Simulation summary

formula; space group; case; method; remark; result; experiment
tetragonal CuGe4Se3Te2; I4mm, no. 107; -; r2SCAN meta-GGA; -; DOS within ~0.2 eV of EF 0.386 states/eV per atom; -
monoclinic CdHgZn2Te4; Pm, no. 6; -; DFT (PBEsol); -; wavenumber of the lowest-lying optical phonon at the Brillouin zone centre (negative if imaginary) 26.33 cm^-1; -
tetragonal Co2Ni2GeSi; P4mm, no. 99; -; RPA@PBEsol; doubtful: it includes the strain energy of another functional's geometry; formation energy from the elements -0.17 eV atom⁻¹; -
LiOsAs2O6; R3; -; r2SCAN meta-GGA; -; largest local magnetic moment (spin contribution) 2.084 μ_B; -
Sr2SiO4; I4/mmm; -; TM; -; hole effective mass (harmonic mean over directions) 1.163 m_0; -
trigonal Rb2NaMnH6; P-3m1, no. 164; -; AM05; -; formation energy from the elements -0.17 eV atom⁻¹; -
tetragonal Zr4MoN4; I4/m, no. 87; biaxially strained by +1.5% in the (001) plane; r2SCAN meta-GGA; -; lattice strain Δd/d0 of the (001) planes -0.542 %; -
orthorhombic C8O4S2; Pnnm, no. 58; -; r2SCAN+D4; -; V/N 14.1 Å³/atom; C8O4S2 (Pca21): volume 14.67 Å³/atom (diffraction)